Simulation summary

formula	symmetry	case	theory	remark	calculated min. direct gap [eV]	measured
In5GaAs2Sb4	C2	(100) surface, 6.7 Å thin film	hybrid DFT (HSE06)	-	0.884	-
BaCuO4	P-1	-	GAM	-	0.769	-
GaAlN2	Pca21	(100) surface, 13.6 Å film	HSE06@PBE	-	3.580	-
Ga4BAs3Sb2	R3m	(11-20) surface, 6.0 Å film	DFT (PBEsol)	doubtful: the gap is so narrow that the bands may be crossed or inverted	0.088	-
Al2MoO6	P42/mnm	-	GW (G0W0 from r2SCAN)	-	2.396	-
Bi2O2Se	C2/c	(001) surface, 11.5 Å film	GW (G0W0 from PBEsol)	-	3.001	-
LuBiO4	P2/c	(010) surface, 10.8 Å thin film	HISS	doubtful: the cells may differ in a second way, such as a distortion that only some of them made, so their differences needn't come from the stated change	3.326	-
GeAsSe	C2/m	two-dimensional (2D) nanosheet, number of layers: 5	HISS	-	1.649	-
K2PtSb2	Cmcm	(100) surface, 13.8 Å thin film	hybrid DFT (HSE06)	doubtful: the cells may differ in a second way, such as a distortion that only some of them made, so their differences needn't come from the stated change	1.375	-
YNbO4	P2/c	(010) surface, 5.4 Å thin film	DFT (PBEsol)	-	3.959	bulk YNbO4 (monoclinic fergusonite, C2/c): band gap = 4.55 eV (powder, UV-vis diffuse reflectance)
SrGaAlS4	P4/nbm	(101) surface, 9.2 Å film	HSE12s+SOC	-	3.588	-
Al2Se3	Imm2	(110) surface, 10.9 Å film	hybrid DFT (HSE06)	-	3.070	bulk Al2Se3 (wurtzite, P63mc): band gap = 3.1 eV (298 K)
Pd2Se3	Cmcm	-	GW (G0W0 from r2SCAN)	-	0.751	-
NaLiZnSe2	C2/m	(010) surface, 4.0 Å thin film	HSE12+SOC	-	3.630	-
KGeO6I	P312	-	TM	-	3.342	-
PtSe2Br2	C2/m	two-dimensional (2D) nanosheet, number of layers: 3	rVV10	-	0.867	-
Sr2OTe	Cmcm	(110) surface, 12.2 Å thin film	hybrid DFT (HSE06)	-	2.469	-
KCaBiI6	P312	(11-20) surface, 11.8 Å thin film	HSE12s	-	2.702	-
InGa2BAs4	Cm	(010) surface, 3.9 Å film	mBEEF	-	1.904	-
RbNaCdO2	C2/c	(001) surface, 7.2 Å thin film	DFT (r2SCAN)	-	1.736	-
YInSe3	P3m1	-	DFT-LDA	-	0.476	-
InAlPAs	Cm	(010) surface, 10.2 Å thin film	WC	-	1.280	-
ordered Mg0.75Zn0.25O	P4/nmm	(100) surface, 7.5 Å thin film	r2SCAN+rVV10	-	1.460	-
HgPH3	P21/m	two-dimensional (2D) nanosheet, 1 monolayer	rVV10	-	2.760	-
Tl2GeF6	P-3m1	(11-20) surface, 11.6 Å thin film	hybrid DFT (HSE06)	-	5.972	-
HfTiS2Se2	Pm	two-dimensional (2D) nanosheet, 1 monolayer	rMS-RPBEl	-	0.362	-
ordered Zr0.5Ti0.5O2	P21	(001) surface, 5.1 Å thin film	hybrid DFT (HSE06)	-	4.235	bulk Zr0.5Ti0.5O2 (alloy, Pbcn): band gap = 3.65 eV (diffuse reflectance at room temperature)
MgCd4O5	I4/m	(001) surface, 4.6 Å film	hybrid DFT (HSE06)	-	2.314	-
Sc4C2SSe	P-6m2	(11-20) surface, 5.2 Å film	DFT (PBEsol)	-	0.424	-
ordered In0.5Ga0.5Se	Pmm2	two-dimensional (2D) nanosheet, 1 monolayer	HSE06+D3	-	2.613	-
InGa3AlSb5	Cm	(010) surface, 8.8 Å film	hybrid DFT (HSE06)	-	1.231	-
Rb2PdI6	Fm-3m	-	hybrid DFT (HSE06)	-	0.598	-